Calculated properties

Calculations on In5P3As2 (R3m) with SevenNet-l3i5 (machine-learned potential) (remark: without LO-TO splitting) yield a top optical phonon of 329 cm⁻¹.
With DFT (PBEsol), we obtain for dhcp Al (P6_3/mmc) (+1% biaxial strain in the (0001) plane) (remark: without LO-TO splitting) a top optical phonon of 331 cm⁻¹.
Calculations on InAlNSb (P3m1) with DFT (PBE) (remark: without LO-TO splitting) yield a top optical phonon of 646 cm⁻¹.
Calculations on PdHf2 (Fm-3m) (on the lattice of PdAl2) with DFT (PBEsol) (remark: without LO-TO splitting) yield a top optical phonon of 231 cm⁻¹.
Calculations on Sr2MgWO6 (I4/m) (+2% biaxial strain in the (001) plane) with DFT (LDA) (remark: without LO-TO splitting) yield a top optical phonon of 857 cm⁻¹. When unstrained Sr2MgWO6 (I4/m) is measured, the highest zone-centre phonon is 857 cm⁻¹ (powder, Raman).
Calculations on CaBaSn2O6 (P4/mmm) with SevenNet-l3i5+D3(BJ) (machine-learned potential) (remark: without LO-TO splitting) yield a top optical phonon of 777 cm⁻¹.
Calculations on In2AlN3 (Imm2) (-3.6% uniaxial strain along [001], other dimensions held) with DFT (PBEsol) (remark: without LO-TO splitting) yield a top optical phonon of 707 cm⁻¹.
With MACE-MPA-0 (machine-learned potential), we obtain for LaIr3Ge2 (P6/mmm) (+1.5% uniaxial strain along [1-100]) (remark: without LO-TO splitting) a top optical phonon of 228 cm⁻¹.
With DFT (LDA), we obtain for PbZnTe2 (P-4m2) (remark: without LO-TO splitting) a top optical phonon of 168 cm⁻¹.
Calculations on Mg2Si (Fm-3m) with PET-OMat-S (machine-learned potential) (remark: without LO-TO splitting) yield a top optical phonon of 276 cm⁻¹. Measurements on Mg2Si (Fm-3m) find a highest zone-centre phonon of 267 cm⁻¹ (at 300 K).
Calculations on InGaN2 (P-4m2) with DFT (PBEsol) (remark: without LO-TO splitting) yield a top optical phonon of 611 cm⁻¹.
Calculations on CoPtNiAl (Pmmm) with EAM (force field) (remark: without LO-TO splitting) yield a top optical phonon of 316 cm⁻¹.
Calculations on ZrPd3Si2Ge2 (Pm) with MACE-MPA-0 (machine-learned potential) (remark: without LO-TO splitting) yield a top optical phonon of 276 cm⁻¹.
Calculations on L12 Ag3In with PET-OMat-S (machine-learned potential) (remark: without LO-TO splitting) yield a top optical phonon of 138 cm⁻¹.
With DFT (LDA), we obtain for Ru3Ge (Pm-3m) (remark: without LO-TO splitting) a top optical phonon of 218 cm⁻¹.
With GFN1-xTB (tight binding), we obtain for NbWS3Se (P3m1) (remark: without LO-TO splitting) a top optical phonon of 433 cm⁻¹.
Calculations on a sheet of BSb with DFT (PBEsol) (remark: without LO-TO splitting) yield a top optical phonon of 721 cm⁻¹.
Calculations on Cs2HF (R-3m) (+1.2% uniaxial strain along [0001]) with PET-OMAD-S+D3(BJ) (machine-learned potential) (remark: without LO-TO splitting) yield a top optical phonon of 642 cm⁻¹.
With DFT (r2SCAN), we obtain for K2GeF6 (P-3m1) (remark: without LO-TO splitting) a top optical phonon of 611 cm⁻¹. As measured, it has a highest zone-centre phonon of 630 cm⁻¹ (powder, Raman).
With MACE-MPA-0 (machine-learned potential), we obtain for CaSn2CdO4 (Pm) (remark: without LO-TO splitting) a top optical phonon of 514 cm⁻¹.
Calculations on cubic BaTiO3 (Pm-3m) (-2% biaxial strain in the (001) plane) with DFT (PBE) (remark: without LO-TO splitting) yield a top optical phonon of 475 cm⁻¹. In experiments on unstrained BaTiO3 (P4mm), the highest zone-centre phonon is 519 cm⁻¹ (polycrystal, Raman).
Calculations on Mn6ZnGaC2 (P4/mmm) with MACE-MPA-0 (machine-learned potential) (remark: without LO-TO splitting) yield a top optical phonon of 607 cm⁻¹.
With DFT (LDA), we obtain for rock-salt VC (Fm-3m) (remark: without LO-TO splitting) a top optical phonon of 577 cm⁻¹.
Calculations on CoSe (P6_3/mmc) (-2.4% uniaxial strain along [0001]) with DFT (PBEsol) (remark: without LO-TO splitting) yield a top optical phonon of 285 cm⁻¹.